Calculations on the (10-10) surface of Mg2FeGa3 [P63/mmc] (4.5 Å film) with HSE06 yield a magnetic moment per atom of 0.52 μB per atom.

Calculations on W2Co(101) surface [I4/mcm] (7.4 Å slab) with AM05 (remark: doubtful: the cells may differ in a second way, such as a distortion that only some of them made, so their differences needn't come from the stated change) yield a WF of 4.30 eV.

Calculations on Cl substituting for Se (site 1 of 5) in Pt4SSe5Te2 [P3m1] (1 in 15) with r²SCAN+rVV10 yield an a of 3.805 angstrom, a c-axis lattice parameter of 20.47 angstrom, a ⟨dNN⟩ (dopant site, 3-fold coordination) of 2.599 angstrom and a volume change per atom of -0.020 %.

With r²SCAN, we obtain for anatase HfO2(110) surface [I4_1/amd] (5.6 Å slab) a theoretical minimum vertical band gap of 4.459 eV. Experiment gives bulk HfO2 (phase not stated) a smallest direct gap of 5.9 eV.

Calculations on VNbO4(001) surface [C2/m] (6.2 Å slab) with PBEsol+SOC yield a magnetic moment per atom of 0.33 μB per atom.

With PBEsol, we obtain for scheelite-type BaWO4 [I41/a] a theoretical widest band gap in the vicinity of the Fermi level of 4.700 eV and a theoretical HOMO-LUMO gap of 4.700 eV.

With HSE06, we obtain for Ca2MnN3 [P-1] (remark: doubtful) a theoretical E_gap of 0.88 eV.

With HSE06, we obtain for a neutral Ag vacancy in CaAgRhH6 [F-43m] (72-atom cell) a theoretical widest band gap in the vicinity of the Fermi level of 3.427 eV and a theoretical HOMO-LUMO gap of 0.000 eV.

Calculations on a neutral cadmium antisite on the mercury site (site 2 of 5) in CdHg5Te6 [Pm] (supercell size: 24 atoms) with HSE06 yield a theoretical widest band gap in the vicinity of the Fermi level of 0.234 eV and a theoretical HOMO-LUMO gap of 0.234 eV.

With PBEsol, we obtain for the (100) surface of TaVGe [P4/nmm] (3.6 Å film) a WF of 4.29 eV.

With MACE-MPA-0 (machine-learned potential), we obtain for Mn2ZnC [R3m] (remark: without LO-TO splitting) a highest-frequency Γ mode without LO–TO splitting of 521 1/cm.

Calculations on the (100) surface of HfGe2BiO8 [I-4m2] (10.2 Å film) with r²SCAN+D3(BJ) yield a surface energy γ of 0.95 J m-2.

Calculations on Ga substituting for Al (10-fold site) in LaAl [Cmcm] (1 in 16) with vdW-DF3-opt1 yield an average DOS within approximately ±0.4 eV of the Fermi level of 0.725 states/eV per atom.

Calculations on In2Ga2N3As [Cm] with HSE12s yield an average DOS within approximately ±0.4 eV of the Fermi level of 0.083 states/eV per atom.

Calculations on Ru2PN3 [Pm] with MACE-MPA-0 (machine-learned potential) yield a polycrystalline transverse sound velocity of 2.168 km s⁻¹ and a θD^el of 330.0 K.

Calculations on a neutral tellurium interstitial in Ag5BiTe6 [C2/m] (36-atom cell, chemical potentials of the pure elements) with r²SCAN+SOC (remark: doubtful: it includes the strain energy of another functional's geometry) yield a defect formation enthalpy ΔHf of 0.90 eV.

With HSE06, we obtain for SrMnF6(11-20) surface [R-3m] (10.7 Å slab) an average nearest-neighbor distance of 1.904 angstrom, a distance between the top and bottom atomic planes of the slab of 9.773 angstrom and a closest atom–atom distance of 1.775 angstrom.

Calculations on the neutral iridium vacancy in ZrIr2Zn [Fm-3m] (32-atom cell, chemical potentials of the pure elements) with HSE06 (remark: doubtful: it includes the strain energy of another functional's geometry) yield a defect formation enthalpy ΔHf of 1.98 eV.

With HSE06, we obtain for Mg3ZnIn4As4Se4 [R3m] a cell volume per atom of 27.2 Å³ per atom.

With PBE0, we obtain for the neutral zirconium vacancy (8-fold site) in ordered Zr0.75Ti0.25O2 [I-42m] (supercell size: 24 atoms) a theoretical widest band gap in the vicinity of the Fermi level of 2.234 eV, a theoretical HOMO-LUMO gap of 1.327 eV, a total magnetic moment per cell of 4 μB and a max. atomic spin moment ms of 0.688 μB.

With PBEsol, we obtain for a cerium-for-lanthanum substitution (19-fold site) in La2Ti2SiO9 [C2/m] (sublattice concentration 1/4) an energy of substitution of 0.65 eV.

Calculations on MnFeSi(10-10) surface [P-62m] (10.9 Å slab) with PBEsol yield a magnetic moment per atom of 1.46 μB per atom.

With r²SCAN+D3(BJ), we obtain for Ga6TeSe5 [P3m1] a theoretical widest band gap in the vicinity of the Fermi level of 1.117 eV and a theoretical HOMO-LUMO gap of 1.117 eV.

Calculations on K3H2F [Immm] with PET-MAD-S 1.6 (machine-learned potential) yield a bulk modulus K of 20 GPa.

Calculations on a bromine-for-sulfur substitution (site 2 of 2) in ordered CdS0.75Se0.25 [C2/m] (sublattice concentration 1/12) with PBEsol yield an average DOS within approximately ±0.4 eV of the Fermi level of 0.071 states/eV per atom.

Calculations on a zirconium-for-hafnium substitution (6-fold site) in Hf10VSnSb4 [C2] (sublattice concentration 1/20) with PBEsol yield an energy of substitution of -0.28 eV.

With MACE-MPA-0 (machine-learned potential), we obtain for CoAg3TiAl3 [P2] a G_Hill of 20.05 GPa, a VRH Young's modulus of 56.67 GPa, an ω_max(Γ) of the simulation cell of 303.6 1/cm, a polycrystalline Poisson's ratio ν (Hill average) of 0.413, a speed of sound (longitudinal, polycrystalline) of 4.466 km s⁻¹ and a polycrystalline transverse sound velocity of 1.718 km s⁻¹.

Calculations on Ti4SiN2 [Cmcm] with HSE06 yield an average DOS within approximately ±0.4 eV of the Fermi level of 0.378 states/eV per atom.

Calculations on Sr5N2S2(010) surface [C2/m] (7.3 Å slab) with PBEsol yield a conduction band minimum below the vacuum level of 2.35 eV.

Calculations on a neutral Zn vacancy in LaZnF5 [C2/c] (28-atom cell, from the pure elements) with r²SCAN yield a defect formation enthalpy ΔHf of 9.14 eV.

Calculations on BaNiO3 [P63mc] with PBEsol yield an a of 5.585 angstrom and a c-axis lattice parameter of 4.791 angstrom. In the lab, it shows a = 5.631, c = 4.808 Å (diffraction).

Calculations on CeNbO4 [C2/c] with HSE06 (remark: doubtful) yield a theoretical E_gap of 1.77 eV. Measurements on it find a band gap of 3.25 eV (monoclinic fergusonite, powder, 300 K, diffuse reflectance).